DFT results

Formula, Space group, Theory, CBM spin splitting (HSE06) [meV], HSE06+SOC band gap [eV], HSE06 spin-splitting energy ΔE at the VBM [meV], Linear spin-splitting coefficient at the valence band maximum (HSE06) [eV Å], Coefficient of the k-linear term in the conduction-band-edge spin splitting calculated with HSE06 [eV Å], Direct–fundamental bandgap difference ΔEg in HSE06 with SOC [eV], experiment
elemental nitrogen, R-3c, HSE06 with spin-orbit coupling, 0.000, 9.72, 0.000, 0.00, 0.00, 0.07, "N2 (Pa-3): optical gap 8.5 eV (film, 6 K, VUV absorption)"
KP, P212121, HSE06 with spin-orbit coupling, 0.000, 1.82, 0.000, 0.03, 0.01, 0.00, -